Simulation summary

K2HgZnAs2 [P-6m2, #187] was studied in GGA-PBEsol, where its volume per atom equals 27.9 Å³ per atom.

Bi2O2Se [I4/mmm, #139] (+0.8% biaxial strain parallel to (110)) was studied in SevenNet-0 (machine-learned potential), where its volume per atom equals 19.3 Å³ per atom. As measured, unstrained Bi2O2Se (I4/mmm) has a volume of 18.49 Å³/atom (diffraction).

Within BLYP, zinc-blende ZnO is found to have a volume per atom of 12.8 Å³ per atom. In the lab, ZnO (P63mc) shows a volume of 11.90 Å³/atom (293 K, diffraction).

Ti2Ni [Fd-3m] (at 6 GPa) was studied in r²SCAN, where its volume per atom equals 14.3 Å³ per atom. Measurements on Ti2Ni (Fd-3m) at ambient pressure find a volume of 15.11 Å³/atom (diffraction).

Within GGA-PBE, Ta3Mo3N4 [P4mm, #99] is found to have a volume per atom of 11.7 Å³ per atom.

Sn2NCl [P-4m2] was studied in LDA, where its volume per atom equals 20.8 Å³ per atom.

Ta2NbN3 [P-6m2] was studied in GGA-PBEsol, where its volume per atom equals 10.6 Å³ per atom.

Within AM05, Ta2Nb3N5 [C2/m, #12] (under an applied pressure of 4 GPa) is found to have a volume per atom of 10.4 Å³ per atom.

Within PBE+D3(BJ), WMo2NbSe8 [P-6m2, #187] is found to have a volume per atom of 20.1 Å³ per atom.

Within LDA, WReTe4 [P-6m2, #187] is found to have a volume per atom of 23.9 Å³ per atom.

Within GGA-PBEsol, HfN [P63mc] is found to have a volume per atom of 14.5 Å³ per atom. Experimentally, HfN (Fm-3m) has a volume of 11.53 Å³/atom (diffraction).

Mg2Pt3O8 [R-3m, #166] was studied in MACE-MPA-0 (machine-learned potential), where its volume per atom equals 12.0 Å³ per atom.

Within PET-MAD-S 1.6 (machine-learned potential), LiCrRu2 [Fm-3m] (+1% biaxial strain in the (001) plane) is found to have a volume per atom of 12.3 Å³ per atom.

MgZn3O4 [P3m1, #156] (-2% [0001] uniaxial strain) was studied in rigid-ion Morse (force field), where its volume per atom equals 11.7 Å³ per atom.

Within PET-MAD-S 1.6 (machine-learned potential), Y2ScInN4 [R3m] (-1.5% biaxial strain in the (0001) plane) is found to have a volume per atom of 13.0 Å³ per atom.

Ru2PtNi [P3m1, #156] (-0.5% biaxial strain parallel to (0001)) was studied in PET-OMAD-S (machine-learned potential), where its volume per atom equals 13.1 Å³ per atom.

Within PET-MAD-S 1.6 (machine-learned potential), bcc V (under an applied pressure of 10 GPa) is found to have a volume per atom of 12.5 Å³ per atom. When V (Im-3m) at ambient pressure is measured, the volume is 13.86 Å³/atom (diffraction).

Li2FeO3 [C2/m] was studied in GGA-PBEsol, where its volume per atom equals 8.0 Å³ per atom.

Within PET-OMat-S (machine-learned potential), In4Al4As3Sb5 [Pmm2] is found to have a volume per atom of 30.5 Å³ per atom.

theta-Al2Cu was studied in optB86b-vdW, where its volume per atom equals 14.7 Å³ per atom. Experimentally, it has a volume of 14.96 Å³/atom (diffraction).

Within PET-OMAD-S (machine-learned potential), Ni4B3 [C2/c] (+1.5% biaxial strain in the (100) plane) is found to have a volume per atom of 8.4 Å³ per atom. As measured, unstrained Ni4B3 (C2/c) has a volume of 8.52 Å³/atom (diffraction).

Sb4Se3S3 [Pmn2_1, #31] (-0.8% biaxial strain parallel to (010)) was studied in PBE+D3(BJ), where its volume per atom equals 24.8 Å³ per atom.

Within GGA-PBEsol, Cd3ZnS2Se2 [Cmm2, #35] is found to have a volume per atom of 24.8 Å³ per atom.

SnSiO4 [I-4] was studied in GGA-PBEsol, where its volume per atom equals 17.8 Å³ per atom.

CdGeN2 [R3m, #160] was studied in PET-MAD-S 1.6 (machine-learned potential), where its volume per atom equals 13.6 Å³ per atom.

C15 CaRh2 was studied in WC, where its volume per atom equals 17.4 Å³ per atom.

FeCo2Ni [C2/m, #12] was studied in GGA-PBE, where its volume per atom equals 11.2 Å³ per atom.

tetragonal SrZrO3 [I4/mcm] was studied in rigid-ion Morse (force field), where its volume per atom equals 14.1 Å³ per atom. In the lab, SrZrO3 (Pnma) shows a volume of 13.79 Å³/atom (diffraction).

Within PET-OMat-S (machine-learned potential), CoPt2Al [R3m, #160] is found to have a volume per atom of 14.2 Å³ per atom.

SnIn2Se2Te2 [R3m] was studied in rev-vdW-DF2, where its volume per atom equals 28.5 Å³ per atom.

Within GGA-PBE, HfZr3C2Ge2 [Cmm2, #35] is found to have a volume per atom of 21.1 Å³ per atom.

Within rigid-ion Morse (force field), GeSiO4 [Imm2, #44] (under an applied pressure of 5 GPa) is found to have a volume per atom of 17.5 Å³ per atom.